Simulation summary

When the (20-21) face of ordered TbTe0.25S0.75 in P6_3/mmc is calculated with r2SCAN+rVV10, the surface energy γ is 1.20 J m-2.
We ran phonons at Γ and the response to a field (r2SCAN+rVV10) on P1 Rb1 Se3 in P3_121 and found that its AMSET input static dielectric constant ε0 is 7.6 and its polar phonon effective energy ħω_eff is 12 meV.
When Cl6 Sr2 V1 in C2/m is calculated with r2SCAN+U+rVV10, the enthalpy of formation is -2.36 eV atom⁻¹.
When B20 PdGa is calculated with phonons alone in r2SCAN, at 300 K, the r2SCAN electron mean free path at 300 K, including any spin-orbit correction is 12.1 nm and the r2SCAN electron-phonon resistivity at 300 K, SOC-corrected where applicable is 14.58 micro-ohm cm.
We ran r2SCAN on Ga1 O3 Sc1 in C2/m and found that its calculated VBM–CBM gap is 4.19 eV.
We ran r2SCAN+rVV10 on Ir2 Mg1 in Cmcm and found that its bulk modulus B0 is 226 GPa.
When ordered ZnSe0.8S0.2 in I-4 is calculated with HSE06, the calculated minimum direct band gap is 2.64 eV. Experimentally, ZnSe0.8S0.2 (P63mc) has a band gap of 2.84 eV (nanostructure, UV-vis absorption edge).
When ZrVCl6 in P-31c (temperature: 300) is calculated with Boltzmann equation in r2SCAN+D3 (remark: without scattering by spins), the r2SCAN BTE lattice thermal conductivity at 300 K, averaged over x, y and z is 2.27 W m⁻¹ K⁻¹, the κ_lat along the lowest-conductivity axis (T = 300 K, BTE, r²SCAN) is 0.70 W m⁻¹ K⁻¹ and the max/min LTC anisotropy at 300 K (DFT-r2SCAN + BTE) is 4.36.
When BiZn2VO6 in P-1 is calculated with BSE on r2SCAN, the O K-edge linear dichroism is 3.38 Mb and the Bethe-Salpeter exciton binding energy Eb of the first O 1s absorption peak is 2.2 eV.
We ran r2SCAN on F1 Mn1 Sb1 Sr1 in P4/nmm and found that its bulk modulus B0 is 50 GPa.
We ran r2SCAN on Pd1 V7 in I4/mmm and found that its atomic volume is 13.3 A^3/atom.
We ran HSE06 on Ca2 P2 Se6 in P2_1/c and found that its calculated minimum direct band gap is 3.19 eV.
We ran Boltzmann equation in r2SCAN on Ba5SrO6 in C2/m and found that its mode-averaged phonon linewidth normalized by frequency at 300 K with the r2SCAN meta-GGA is 8.7 %.
When Hf1 Mg1 N2 in I4_1/amd is calculated with r2SCAN, the density is 8.59 g/cm^3, the decomposition energy ΔEd (compound minus competing phases) is -158 meV atom⁻¹ and the cohesive energy (E_coh) is 6.09 eV atom⁻¹.
When Ag2CdSnSeS3 in Pc is calculated with r2SCAN+rVV10, the density is 5.16 g/cm^3, the decomposition energy ΔEd (compound minus competing phases) is 14 meV atom⁻¹ and the cohesive energy (E_coh) is 3.31 eV atom⁻¹.
When Sn1 Te1 Zr1 in P4/nmm is calculated with r2SCAN, the enthalpy of formation is -0.78 eV atom⁻¹.